Calculated properties

Task: estimate the vdW-DF2 result for AgBiP₂Se₆ [No. 148].
Answer: atomic volume 29.2 Å³/atom
Experimentally, it has a volume of 25.30 Å³/atom (293 K, diffraction).

Task: estimate the vdW-DF-cx result for stannite-type CZGSe.
Answer: cell parameter a 5.580 angstrom and length of lattice vector c 11.171 angstrom
In experiments on Cu2ZnGeSe4 (I-42m), a = 5.62, c = 11.06 Å (stannite).

Q: What does optB86b-vdW give for thallous oxide [No. 166]?
A: The formation energy from the elements is -0.64 eV per atom.
As measured, it has a formation enthalpy of -178.7 kJ/mol, or -0.6174 eV/atom (298 K).

Q: What does B3LYP give for wolframite-type iron(II) tungstate?
A: The spin moment per Fe atom is 3.40 μ_B.
Experimentally, FeWO4 (P2/c) has an ordered moment of 4.75 μB (for Fe, 30 K, neutron powder diffraction).

Q: What does MS2 give for BaSrTi2O6 [Fm-3m]?
A: The calculated minimum direct band gap is 2.15 eV.
In the lab, BaSrTi2O6 (alloy, Pm-3m) shows a smallest direct gap of 3.96 eV (film, optical transmittance).

Q: What does rVV10 give for zirconium trichloride [No. 193]?
A: The spin moment per Zr atom is 0.00 μ_B.

Task: estimate the G₀W₀@HSE06 result for Ba₃S₇Zr₂ [No. 136] (r2SCAN+rVV10 optimized structure).
Answer: calculated E_gap 2.01 eV
In the lab, Ba3S7Zr2 (P42/mnm) shows a band gap of 1.28 eV (single crystal, 295 K, photoluminescence peak).

Task: estimate the rev-vdW-DF2 result for neodymium tetraboride [No. 127].
Answer: cell parameter a 7.219 angstrom and length of lattice vector c 4.108 angstrom
As measured, NdB4 (P4/mbm) has a = 7.22, c = 4.103 Å (295 K, powder XRD).

Q: What does RPBE give for potassium iodide [No. 225] (remark: without LO-TO splitting)?
A: The ω_max(Γ) is 71 cm^-1.
Measurements on KI (Fm-3m) find a highest zone-centre phonon of 101 cm⁻¹ (film, far-infrared transmission).

Task: estimate the revPBE result for sodalite-type Al₆Ca₄O₁₆W [No. 217].
Answer: C33 103 GPa, C44 51.2 GPa and C66 51.2 GPa

Task: estimate the PET-OMat (a learned potential that was trained on PBE), at its own relaxed structure and not DFT's result for Co₃Nb [No. 186].
Answer: atomic volume 12.4 Å³/atom

Task: estimate the PBE0 result for rocksalt europium(II) sulfide.
Answer: Debye temperature 278 K
Measurements on it find a Debye temperature of 276 K (NaCl type, from elastic constants).

Task: estimate the CAM-B3LYP result for α-dysprosium(III) sulfide (r²SCAN-relaxed geometry) (remark: 4f levels left out).
Answer: calculated minimum direct band gap 4.26 eV
When Dy2S3 (Pnma) is measured, the band gap is 1.77 eV (orthorhombic).

Q: What does DFT (r2SCAN) give for monoclinic lithium metaborate?
A: The atomisation energy per atom is 5.91 eV per atom.

Q: What does HSEsol give for cassiterite (stannic oxide)?
A: The calculated minimum direct band gap is 3.07 eV.
As measured, it has a band gap of 3.7 eV (rutile).

Task: estimate the r2SCAN+rVV10, at 300 K with vibrations result for rocksalt rubidium iodide [No. 225].
Answer: atomic volume 50.2 Å³/atom
As measured, RbI (Fm-3m) has a volume of 49.47 Å³/atom (diffraction).

Q: What does BEEF-vdW give for zircon-type neodymium vanadate (remark: without LO-TO splitting)?
A: The ω_max(Γ) is 851 cm^-1.
In the lab, NdVO4 (I41/amd) shows a highest zone-centre phonon of 871 cm⁻¹ (zircon, single crystal, 298 K, A1g, highest Raman-active mode).

Q: What does MS2 give for bertrandite Be₄H₂O₉Si₂?
A: The cell parameter a is 8.691 angstrom, the unit-cell edge length b is 15.210 angstrom and the length of lattice vector c is 4.558 angstrom.
Experiment gives Be4H2O9Si2 (Cmc21) a = 8.713, b = 15.268, c = 4.568 Å (diffraction, on the paper's own axes).

Q: What does BLYP give for B2 iron monoaluminide?
A: The atomic volume is 12.2 Å³/atom.
Experiment gives it a volume of 12.32 Å³/atom (diffraction).

Task: estimate the PBE+D3 result for Ba3ZnSb2O9 [P63/mmc].
Answer: formation energy from the elements -2.15 eV per atom

Q: What does vdW-DF3-opt2 give for orthorhombic lanthanum orthoferrite [No. 62]?
A: The total magnetic moment per atom is 0.58 μ_B/atom.
When it is measured, the saturation moment per atom is 0.0088 μB (orthorhombic perovskite, single crystal, in a saturating field, weak ferromagnetic moment of canted antiferromagnet).

Task: estimate the PBE0 result for langasite-type STGS.
Answer: calculated minimum direct band gap 6.65 eV

Q: What does revPBE give for beta-triniobium octabromide (remark: it relaxed far from the starting structure)?
A: The formation energy from the elements is -0.91 eV per atom.

Task: estimate the AM05 result for CuIn₃K₂Se₆ [No. 15].
Answer: formation energy from the elements -0.73 eV per atom

Task: estimate the B3LYP result for zirconium dioxide [No. 137].
Answer: calculated minimum direct band gap 6.07 eV
In the lab, ZrO2 (tetragonal, P42/nmc) shows a smallest direct gap of 5.87 eV (film, nanostructure, 5 nm layers in Al2O3 nanolaminate, Al2O3 absorption subtracted, optical transmission and reflection).

Q: What does revPBE+D3 give for HgCr2Se4 [Fd-3m] (remark: D3 may have made this false)?
A: The cell parameter a is 10.661 angstrom.
When HgCr2Se4 (Fd-3m) is measured, a = 10.753 Å (cubic).

Q: What does r2SCAN+D4 give for grossular (Al₂Ca₃O₁₂Si₃)?
A: The longitudinal wave velocity v_l is 9.41 km s⁻¹, the transverse sound speed c_T is 5.52 km s⁻¹ and the Debye temperature is 837 K.
Measurements on it find a longitudinal speed of sound of 9.31 km/s (grossular, 298 K, Voigt-Reuss-Hill average), a transverse speed of sound of 5.498 km/s (295 K, Voigt-Reuss-Hill average of measured elastic constants) and a Debye temperature of 824 K (grossular garnet, 300 K).

Task: estimate the r2SCAN+D3 result for antiferroelectric orthorhombic sodium niobium oxide [No. 57].
Answer: formation energy from the elements -2.77 eV per atom
Experimentally, it has a formation enthalpy of -1315.9 kJ/mol, or -2.7277 eV/atom (298 K).

Task: estimate the DFT (PBE) result for indium(III) arsenide.
Answer: cell parameter a 6.187 angstrom
Experimentally, InAs (F-43m) has a = 6.07 Å (zincblende, 298 K).

Q: What does LAK give for tetragonal sodium thiophosphate [No. 114]?
A: The calculated minimum direct band gap is 2.95 eV.
In the lab, it shows a band gap of 4.05 eV (powder, UV-vis diffuse reflectance).

Task: estimate the r2SCAN0 result for AlB2-type yttrium diboride.
Answer: atomic volume 12.1 Å³/atom
Experiment gives YB2 (P6/mmm) a volume of 12.12 Å³/atom (diffraction).

Task: estimate the BEEF-vdW result for Heusler HfInPd₂.
Answer: atomic volume 18.2 Å³/atom